With DFT-r2SCAN, we obtain for wolframite indium tantalate (+1% isotropic strain within the (001) plane) a V/N of 12.3 Å³/atom. Measurements on unstrained InTaO4 (P2/c) find a volume of 11.98 Å³/atom (diffraction).

Calculations on rhombohedral magnesium metagermanate (space group No. 146) (R3 configuration, 62% heteroatomic pairs) with DFT-r2SCAN yield a V/N of 9.7 Å³/atom. In experiments on MgGeO3 (C2/c), the volume is 10.88 Å³/atom (293 K, diffraction).

With DFT-r2SCAN, we obtain for monoclinic PtPdGeSi (space group No. 6) a V/N of 15.6 Å³/atom.

With DFT-PBEsol, we obtain for orthorhombic intermetallic MgFePdPt (space group No. 25) a V/N of 14.4 Å³/atom.

Calculations on monoclinic SnGeSi4C4 (space group No. 8) (under 3 GPa pressure) with DFT-r2SCAN yield a V/N of 12.8 Å³/atom.

Calculations on β-molybdenum disilicide (space group No. 180) (+1.6% isotropic strain within the (10-10) plane) with BEEF-vdW yield a V/N of 13.8 Å³/atom. In experiments on unstrained MoSi2 (I4/mmm), the volume is 13.42 Å³/atom (diffraction).

With r2SCAN+D3(BJ), we obtain for trigonal AgGaP2Se6 (space group No. 163) a V/N of 23.4 Å³/atom. Measurements on it find a volume of 23.44 Å³/atom (diffraction).

Calculations on rhombohedral samarium oxychloride (space group No. 166) with SevenNet-l3i5 (machine-learned potential) yield a V/N of 22.4 Å³/atom. In the lab, SmOCl (P4/nmm) shows a volume of 17.76 Å³/atom (diffraction).